NbNi2 (No. 139), (001)-oriented surface, 3.9-Å-thick slab | HSE06 hybrid DFT | theoretical E_gap 0.0 eV
Mg2Al2Se3Te2 (No. 164) | PBEsol+D3(BJ) (remark: without LO-TO splitting) | highest-frequency Γ mode without LO–TO splitting 470 cm-1
TeO3 (No. 167), substitutional tin impurity at the tellurium site, 1 in every 8 substituted | MS-B86bl | total spin moment per cell 2 μB | maximum spin magnetic moment on a single atom 0.173 μB
In2AsSb (Pm), P substituting for Sb (site 3 of 3), 1 in 6 | DFT (PBEsol) | substitution energy -0.2 eV
Na5GaGe2 (No. 11), neutral sodium-site vacancy (13-fold site), 32-atom supercell, elemental reference states | DFT-LDA (remark: doubtful: it includes the strain energy of another functional's geometry) | E_f 1.1 eV
MgCd2ZnSe4 (Pm), neutral H interstitial, 32-atom cell | HSE06 hybrid DFT | largest atomic shift in the host crystal 0.654 Å
PbTe2 (No. 58), (010)-oriented surface, 11.8-Å-thick slab | HSE06 hybrid DFT | theoretical E_gap 0.4 eV
BaIrRhP2 (No. 119), neutral iridium-site vacancy, 25-atom supercell, elemental reference states | DFT (PBEsol) | E_f 1.7 eV
Ni2In3 (No. 164), substitutional yttrium impurity at the indium site (6-fold site), Y doping level: 11.1% | r2SCAN meta-GGA | a-axis lattice constant 4.468 Å | c-axis lattice parameter 5.254 Å | avg. dopant–NN distance (6 neighbors) 2.754 Å | relative change in volume per atom 3.237 %
Mg3SnSTe3 (Cm) | r2SCAN meta-GGA | electron band mass 0.29 m_e
A15 V3Sn, substitutional titanium impurity at the tin site, Ti doping level: 25% | DFT (PBEsol) | near-Fermi-level density of states (DOS, window half-width ≈ 0.4 eV) 1.216 states/eV per atom
AgGaSe2 (Pna21) | rev-vdW-DF2 (remark: doubtful: it includes the strain energy of another functional's geometry) | ΔEf -0.4 eV per atom [experimental value: AgGaSe2 (I-42d): formation enthalpy -239.4 kJ/mol (298 K, EMF)]
TaCo (No. 63), (010)-oriented surface, 8.3-Å-thick slab | DFT (PBEsol) | near-Fermi-level density of states (DOS, window half-width ≈ 0.2 eV) 1.188 states/eV per atom
Cu3Au-type MgPt3, (311)-oriented surface, 10.6-Å-thick slab | DFT (PBEsol) | near-Fermi-level density of states (DOS, window half-width ≈ 0.2 eV) 0.804 states/eV per atom
rhombohedral perovskite KNbO3, substitutional sulfur impurity at the oxygen site, 1 in every 21 substituted | r2SCAN meta-GGA | c-axis lattice parameter 7.097 Å | avg. dopant–NN distance (2 neighbors) 2.407 Å | relative change in volume per atom 4.810 %
Sc3Zn4Si2 (No. 157), substitutional gallium impurity at the silicon site, 1 in every 6 substituted | rev-vdW-DF2 | near-Fermi-level density of states (DOS, window half-width ≈ 0.4 eV) 0.343 states/eV per atom
CsK2CoO2 (No. 139), substitutional barium impurity at the cesium site, 1 in every 5 substituted | r2SCAN meta-GGA | a-axis lattice constant 5.273 Å | c-axis lattice parameter 9.659 Å | avg. dopant–NN distance (2 neighbors) 2.992 Å | relative change in volume per atom -0.411 %
Ba2Ag3PdZn4 (No. 21) | DFT (PBEsol) | near-Fermi-level density of states (DOS, window half-width ≈ 0.4 eV) 0.456 states/eV per atom | maximum zone-centre vibrational frequency of the computational cell 172.6 cm-1
CaCu12 (No. 12), neutral copper-site vacancy (site 3 of 3), 26-atom simulation cell | HSEsol | near-Fermi-level density of states (DOS, window half-width ≈ 0.4 eV) 0.241 states/eV per atom
ordered In0.5Ga1.5NSb (No. 160), (11-20)-oriented surface, 3.8-Å-thick slab | HSE06 hybrid DFT | theoretical E_gap 2.1 eV
AuTlS2 (No. 127), substitutional cobalt impurity at the gold site, 1 in every 8 substituted | MACE-MPA-0 (machine-learned potential) | substitution energy -0.1 eV
wolframite-type MgMoO4 (P2/c) | DD-RSH-CAM | theoretical maximum gap around the Fermi energy 5.142 eV | theoretical energy gap between occupied and unoccupied states 5.142 eV [experimental value: MgMoO4 (C2/m): optical gap 4.97 eV (the energy at which the edge's Urbach tails converge, from 100 to 500 K, by optical absorption, on a single crystal)]
NaBa4B3N6 (No. 229), substitutional carbon impurity at the nitrogen site, 1 in every 12 substituted | DFT (PBEsol) | total spin moment per cell 1 μB | maximum spin magnetic moment on a single atom 0.224 μB
Hf4VC5, (001) slab, thickness ≈ 11 Å, indexed as {100} in the underlying cubic cell, Ge substituted for the outermost C | r2SCAN meta-GGA | near-Fermi-level density of states (DOS, window half-width ≈ 0.2 eV) 0.528 states/eV per atom
Rh2Pt (No. 139) | PET-OMAD-S (machine-learned potential) | ΔEf 0.0 eV per atom
Cu2SnS3 (No. 36) | PET-MAD-S 1.6 (machine-learned potential) | V/N 20 A^3/atom [experimental value: Cu2SnS3 (Cc): volume 20.06 Å³/atom (293 K, diffraction)]
Ni10Au2In3Co (No. 47) | PET-OMat-S (machine-learned potential) | V/N 13 A^3/atom
YCo2Si2 (I4/mmm), (100) surface, 5.7 Å film | r2SCAN meta-GGA | average nearest-neighbor distance ⟨dNN⟩ 2.363 Å | z_max − z_min of the slab's atomic positions 3.977 Å | minimum nearest-neighbour distance 2.180 Å
Mg3La3Pd2In (P-62m), (10-10) surface, 6.5 Å film | SevenNet-l3i5 (machine-learned potential) | surface energy γ 0.6 J m⁻²
Mn2FeC6N6 (No. 162), neutral manganese-site vacancy, 30-atom supercell, elemental reference states | r2SCAN meta-GGA (remark: doubtful: it includes the strain energy of another functional's geometry) | E_f 4.1 eV
Y3PTe2 (P-3m1), (10-10) surface, 7.1 Å film | r2SCAN meta-GGA | average nearest-neighbor distance ⟨dNN⟩ 2.864 Å | z_max − z_min of the slab's atomic positions 6.454 Å | minimum nearest-neighbour distance 2.731 Å
Mn6CN2 (No. 162), substitutional phosphorus impurity at the nitrogen site, 1 in every 6 substituted | r2SCAN+rVV10 | near-Fermi-level density of states (DOS, window half-width ≈ 0.4 eV) 0.517 states/eV per atom | spin polarization around the Fermi energy -14.46 % | total spin moment per cell 46.68 μB | maximum spin magnetic moment on a single atom 2.737 μB